DFT results

| Formula | Space group | observed | Functional | Remark | Energy of formation [eV/atom] |
|---|---|---|---|---|---|
| MoWO5 | I4mm | - | optB88-vdW | - | -2.1 |
| D022 Al3Ti | - | formation enthalpy -147.7 kJ/mol (298 K, direct reaction calorimetry) | LAK | doubtful: it includes the strain energy of another functional's geometry | -0.4 |
| WSSe | P-6m2 | - | optB88-vdW | - | -0.8 |
| Zr3PtS8 | R-3m | - | PBE | - | -1.2 |